{"compound": "N₂SnZn", "space_group": "P-4m2, No. 115", "method": "PET-OMat-S (machine-learned potential)", "mean atomic volume [Å³/atom]": 14}
{"compound": "O₆SnSr₂Ti", "space_group": "P4/mmm, No. 123", "system": "at 8 GPa", "method": "LAK", "mean atomic volume [Å³/atom]": 12}
{"compound": "CdPbTe₂", "space_group": "P3m1, No. 156", "method": "rSCAN", "mean atomic volume [Å³/atom]": 41}
{"compound": "CuMnSb", "space_group": "F-43m, No. 216", "method": "optB86b-vdW", "remark": "not the ground state", "mean atomic volume [Å³/atom]": 18}
{"compound": "CoRh₇Ru₆", "space_group": "P3m1, No. 156", "system": "-2% biaxial strain in the (0001) plane", "method": "MACE-MPA-0 (machine-learned potential)", "mean atomic volume [Å³/atom]": 13}
{"compound": "Mn₂PdZn", "space_group": "P4/mmm, No. 123", "method": "SevenNet-0 (machine-learned potential)", "mean atomic volume [Å³/atom]": 15}
{"compound": "CSi", "space_group": "P-6m2, No. 187", "method": "DFT (PBE)", "mean atomic volume [Å³/atom]": 9, "expt.": "CSi (R3m): volume 10.33 Å³/atom (diffraction)"}
{"compound": "orthorhombic GeNi", "method": "DFT-LDA", "mean atomic volume [Å³/atom]": 13, "expt.": "volume 13.40 Å³/atom (diffraction)"}